[PBE0] PbCrO4 in P21/c: theoretical minimum vertical gap between the valence and conduction bands = 3.90 eV [expt.: optical gap 2.3 eV (at room temperature, by optical absorption, on a natural crystal)]
[AM05] cubic perovskite KMnF3 in Pm-3m: elastic stiffness coefficient c33 = 110 GPa, elastic stiffness coefficient c44 = 23.9 GPa, elastic stiffness coefficient c66 = 23.9 GPa [expt.: C44 27.27 GPa (perovskite, 293 K, sound velocity)]
[revPBE] NaCl-type ytterbium arsenide: orientation-averaged shear modulus G = 26.8 GPa, aggregate Young's modulus = 68.9 GPa, polycrystalline Poisson's ratio ν = 0.286, elastic stiffness coefficient c11 = 130 GPa, elastic stiffness coefficient c12 = 15.7 GPa, elastic stiffness coefficient c13 = 15.7 GPa [expt.: C11 250.5 GPa (NaCl structure, single crystal, Brillouin scattering), C12 147.8 GPa (NaCl structure, single crystal, Brillouin scattering)]
[AM05] spinel iron chromite: orientation-averaged shear modulus G = 59.4 GPa, aggregate Young's modulus = 161 GPa, polycrystalline Poisson's ratio ν = 0.358, elastic stiffness coefficient c11 = 257 GPa, elastic stiffness coefficient c12 = 156 GPa, elastic stiffness coefficient c13 = 156 GPa [expt.: shear modulus 104.9 GPa (chromite, spinel, single crystal, 298 K), C11 322 GPa (chromite, spinel, single crystal, 298 K), C12 143.7 GPa (chromite, single crystal, 298 K)]
[r²SCAN+D3, with HSE06's ε∞] barium nickel tantalate in P-3m1: ε_s = 24.2 [expt.: static permittivity 23 (ceramic, at 7 GHz)]
[RPBE] inverse spinel nickel ferrite in Imma: orientation-averaged shear modulus G = 59.9 GPa, aggregate Young's modulus = 160 GPa, polycrystalline Poisson's ratio ν = 0.333 [expt.: NiFe2O4 (Fd-3m): shear modulus 73.4 GPa (polycrystal, 298 K), Young's modulus 180 GPa, Poisson's ratio 0.327 (polycrystal, 298 K)]
[DFT (LDA)] Ba2EuSbO6 in Fm-3m: net spin moment = 0.60 μ_B/atom
[hybrid DFT (HSE06)] HfAu2 in I4/mmm: cell volume per atom = 18.3 Å3/atom
[revTPSS] wolframite indium tantalate in P2/c: a-axis lattice constant = 4.866 Å, b lattice parameter = 5.817 Å, lattice constant c = 5.178 Å, lattice angle β = 91.34 ° [expt.: a = 4.829, b = 5.779, c = 5.159 Å (powder XRD, on the paper's own axes)]
[DFT (r2SCAN)] sodium oxide in Fm-3m: a-axis lattice constant = 5.524 Å [expt.: a = 5.56 Å (fcc, 298 K)]
[r²SCAN0] chalcopyrite zinc tin phosphide: ΔE_f = -0.30 eV atom⁻¹ [expt.: formation enthalpy -86.6 kJ/mol]
[LC-ωPBE] fluorite thorium dioxide, on the r2SCAN structure: theoretical minimum vertical gap between the valence and conduction bands = 11.66 eV [expt.: band gap 5.4 eV (fluorite (cubic), single crystal, spectroscopic ellipsometry)]